K2Cu2ThS4 (C2/m): theory against experiment

Band gap
- calculated, CAM-B3LYP+SOC: 4.81 eV
- calculated, TM: 1.09 eV
- calculated, r2SCAN+rVV10: 1.23 eV
- calculated, HISS: 2.39 eV
- calculated, r2SCANh: 2.04 eV
- calculated, HSE06 hybrid DFT: 1.95 eV
- calculated, r2SCAN meta-GGA: 1.30 eV
- calculated, r2SCAN+D3(BJ): 1.25 eV
- calculated, DD-r2SCANH with spin-orbit coupling: 2.45 eV
- calculated, N12: 1.39 eV
- calculated, DFT (PBEsol): 0.96 eV
- calculated, SG4: 1.12 eV
- experiment: 2.17 eV (optical gap, at an unstated temperature, by optical spectroscopy)